[GGA-PBEsol] θ-Al₂O₃ (C2/m), (100) slab, d_slab = 11.5 Å: ionization energy = 6.98 eV
[GGA-PBEsol] LaAgPb₅ (P4/mmm), substitutional hafnium impurity at the lanthanum site, 1 of 4 replaced: lattice constant a = 4.864 Å, lattice constant c = 8.359 Å, mean distance from the doped site to its 12 nearest neighbours = 3.363 Å, change in volume per atom = -1.460 %
[LDA] orthorhombic ZnSiN₂, (010) slab, d_slab = 9.4 Å: theoretical band gap = 2.74 eV
[PET-OMAD-S (machine-learned potential)] Ti₂OSSe (P6̄m2), neutral titanium vacancy (3-fold site), 30-atom cell, chemical potentials of the pure elements (remark: doubtful: it includes the strain energy of another functional's geometry): defect formation energy = 2.14 eV
[GGA-PBE] Fe (Fm-3m), (111) surface, 15.7 Å film (remark: doubtful): density of states within about 0.2 eV of the Fermi level = 1.812 states/eV per atom
[GGA-PBE] Mg₄TeSe₃ (R3m): lattice constant a = 4.324 Å, lattice constant c = 42.47 Å, density = 3.345 g/cm³, mean distance to the nearest neighbour = 2.617 Å, shortest distance between two atoms = 2.594 Å
[PET-MAD-S 1.6 (machine-learned potential)] TiTaGe2Si2 (C2), (100) surface, 8.5 Å film: surface energy = 1.79 J/m2
[LDA] hexagonal MoP (remark: doubtful: it includes the strain energy of another functional's geometry): energy of formation = -0.76 eV/atom
[GGA-PBE] TiO₂, thin (001)-oriented layer, film thickness ~9 Å: electron affinity = 3.93 eV
[GGA-PBE] PbBr₂ (P4₂/mnm), (100) slab, d_slab = 17.6 Å: ionization energy = 6.54 eV
[GGA-PBE] Hf₃TiN₂ (Cc), substitutional bismuth impurity at the titanium site, 1 of 6 replaced: substitution energy = 3.80 eV
[PBE+D3(BJ)] GeSi3C6 (Cm) (remark: doubtful: it includes the strain energy of another functional's geometry): energy of formation = 0.55 eV/atom
[GGA-PBEsol] TiTaCN (R3m): density of states within about 0.2 eV of the Fermi level = 0.323 states/eV per atom, mean Fermi velocity = 6.926 10⁵ m/s
[rVV10] Hf3Ge2 (P4/mbm), (100) surface, 3.5 Å film: work function = 4.12 eV
[GGA-PBEsol] ScAgCdAl (F-43m): density of states within about 0.2 eV of the Fermi level = 0.379 states/eV per atom, mean Fermi velocity = 6.383 10⁵ m/s
[HSE] calcite-type FeBO₃: theoretical widest gap near the Fermi level = 3.692 eV, theoretical gap between filled and empty levels = 3.692 eV, largest spin moment on one atom = 4.093 μB; vs experiment: ordered moment 4.7 μB (for Fe, at 77 K)
[PBE+D3] InGaAl₂P₃As (Pm) (remark: doubtful: it includes the strain energy of another functional's geometry): energy of mixing from Ga2Al2P3As and In2Al2P3As in the Pm structure = 2.066 meV/atom
[GGA-PBEsol] ZnN₂O₆ (Pa3̄), substitutional gallium impurity at the zinc site, 1 of 4 replaced: substitution energy = 1.35 eV
[r²SCAN] HfZr₃Pt₄Ge₄ (P4̄3m) (remark: doubtful: it includes the strain energy of another functional's geometry): energy of mixing from ZrPtGe and HfPtGe in the F-43m structure = -0.262 meV/atom
[GGA-PBEsol] Nb₂RuPt (P4/mmm): volume = 15.7 Å³/atom
[LAK] Sc₄AlInN₆ (Cmmm): theoretical widest gap near the Fermi level = 1.074 eV, theoretical gap between filled and empty levels = 1.074 eV
[rSCAN] Y2O3 (Pccn), (010) surface, 18.2 Å film (remark: doubtful: it includes the strain energy of another functional's geometry): surface energy = 0.76 J/m2; vs experiment: Y2O3 (cubic, Ia-3): mean surface energy 1.66 J/m² (surface enthalpy)
[EAM (force field)] TiFe (Pm-3m), (110) surface, 6.2 Å film: surface energy = 1.79 J/m2
[PW91] AuCu3-type LaTl₃, (111) slab, d_slab = 5.5 Å: work function = 3.35 eV
[rev-vdW-DF2] Co4Cu7Si (P-43m) (remark: doubtful: it includes the strain energy of another functional's geometry): energy of mixing from CoSi2 and CoCu2 in the Fm-3m structure = -26.06 meV/atom
[AM05] Ga₅AlN₆ (P31m), substitutional carbon impurity at the nitrogen site (site 1 of 3), x_C = 5.56% (remark: doubtful: the moment doesn't fit the electron count, so bands are partly filled on this k-mesh): net spin moment of the cell = 0.767 μB, largest spin moment on one atom = 0.269 μB
[r²SCAN] ThRu₂Ge₂ (I4/mmm), neutral thorium vacancy, 25-atom cell, chemical potentials of the pure elements: defect formation energy = 4.96 eV
[GGA-PBEsol] HfZrAl (Ima2), W substituting for Zr, 25% W: density of states within about 0.4 eV of the Fermi level = 0.762 states/eV per atom
[GGA-PBE] cubic perovskite BaRuO₃ (Pm3̄m): lattice constant a = 4.037 Å, density = 7.228 g/cm³, mean distance to the nearest neighbour = 2.186 Å, mean distance from Ru to its 6 nearest neighbours = 2.019 Å; vs experiment: a = 4.006 Å (powder X-ray diffraction)
[revPBE+D3(BJ)] LiAgF₂ (R3̄m), (101̄0) slab, d_slab = 3.4 Å: work function = 4.69 eV
[GGA-PBE] LaNi₂P₂ (I4/mmm), neutral nickel vacancy, 25-atom cell, chemical potentials of the pure elements: defect formation energy = 0.78 eV
[PBEsol+D3(BJ)] Bi2Sb2Se3Te2S (Pm) (remark: doubtful: the gap is so narrow that the bands may be inverted): mean electron mass = 0.13 m_e